NbMoC2 (P4/mmm) was studied in WC, where its density of states N(E) averaged over approximately E_F ± 0.2 eV equals 0.458 states/eV per atom and its Fermi-surface average of v_F equals 6.807 10⁵ m/s.

GeSi7 (R3m) (+3% uniaxial strain along [0001]) was studied in GFN1-xTB (tight binding) (remark: doubtful: the gap is so narrow that the bands may be inverted), where its direction-averaged hole mass m_h (harmonic mean) equals 0.298 m_e.

hafnium(IV) selenide (I41/amd) was studied in SevenNet-l3i5 (machine-learned potential), where its average volume per atom equals 26.9 A^3/atom.

Sc2Y2AlN5 (R3m) was studied in MACE-MPA-0 (machine-learned potential), where its lowest optical phonon frequency at Γ (imaginary shown as negative) equals 93.45 cm-1.

Within DFT-PBEsol, Mn3PdN (P-4m2) (same cell size and shape as Mn3AgN) is found to have a net magnetic moment μ of 0.00 μ_B/atom.

Within DFT-PBEsol, In6P5As (Cm) (under uniaxial strain of +2% in the [001] direction, other dimensions fixed) (remark: doubtful: the gap is so narrow that the bands may be inverted) is found to have a direction-averaged hole mass m_h (harmonic mean) of 0.066 m_e.

Within DFT (LDA), Cs3TaO8 (I-42m) (+1.5% (110) biaxial strain) is found to have a m_e* of 1.13 m_e.

Ti2ZrMoC4 (C2/m) (+2.25% (001) biaxial strain) was studied in DFT-PBE, where its theoretical E_g equals 0.00 eV.

Within TPSS, Na2PtO2 (Immm) (+2.4% (001) biaxial strain) (remark: doubtful) is found to have a direction-averaged hole mass m_h (harmonic mean) of 2.312 m_e.

Within DFT-PBEsol, Ba2Cu2PSb (P-6m2) (+3% (0001) biaxial strain) is found to have an out-of-plane strain normal to (0001) of -2.918 %.

Within DFT (LDA), NiPdOSe (Cm) is found to have an average volume per atom of 13.4 A^3/atom.

Within PET-OMAD-S (machine-learned potential), AgAl3 (P4/mmm) (-2% biaxial strain in the (001) plane) (remark: without LO-TO splitting) is found to have a highest-frequency Γ mode without LO–TO splitting of 296 cm-1.

When unstrained TiN (Fm-3m) is measured, the volume is 9.51 Å³/atom (diffraction). Within DFT-PBEsol, titanium(III) nitride (+2% (001) biaxial strain) is found to have an average volume per atom of 9.6 A^3/atom.

Within PET-MAD-S 1.6 (machine-learned potential), a nanosheet of W2Mo2S5Se3 is found to have a formation energy from the elements of -0.85 eV atom⁻¹.

Within DFT (r2SCAN), ordered Ga0.875In0.125P (P3m1) is found to have an average volume per atom of 21.2 A^3/atom.

Within GW (G0W0 from PBE), aluminum orthoniobate (P-4m2) (same cell size and shape as GaNbO4) is found to have a theoretical E_g of 3.47 eV.

ScInAl2N4 (P2/m) was studied in PET-OMat-S (machine-learned potential) (remark: without LO-TO splitting), where its highest-frequency Γ mode without LO–TO splitting equals 638 cm-1.

Experimentally, TiO2 (P42/mnm) has a band gap of 3.02 eV (rutile). rutile titanium(IV) oxide was studied in PW91, where its theoretical E_g equals 1.78 eV.

Within DFT-PBE, Ni2Pt2GeSi3 (Pm) (under uniaxial strain of +1.6% in the [010] direction) is found to have a theoretical E_g of 0.00 eV.

Within MACE-MPA-0 (machine-learned potential), bismuth antimonide (P21/m) is found to have an average volume per atom of 34.9 A^3/atom.

TiF2Br2 (Cmmm) (+1.6% (010) biaxial strain) was studied in MACE-MPA-0+D3(BJ) (machine-learned potential), where its average volume per atom equals 26.0 A^3/atom.

SnAs2S2Te2 (I-4m2) was studied in PW91, where its density of states N(E) averaged over approximately E_F ± 0.2 eV equals 0.604 states/eV per atom.

CdCl2-type cobaltous chloride (under uniaxial strain of +1.6% in the [11-20] direction) was studied in hybrid DFT (HSE06), where its net magnetic moment μ equals 1.00 μ_B/atom.

Within PET-MAD-S 1.6 (machine-learned potential), ordered Ta0.5Nb0.5C (P-6) (same cell size and shape as TaNbN2) (remark: without LO-TO splitting) is found to have a highest-frequency Γ mode without LO–TO splitting of 826 cm-1.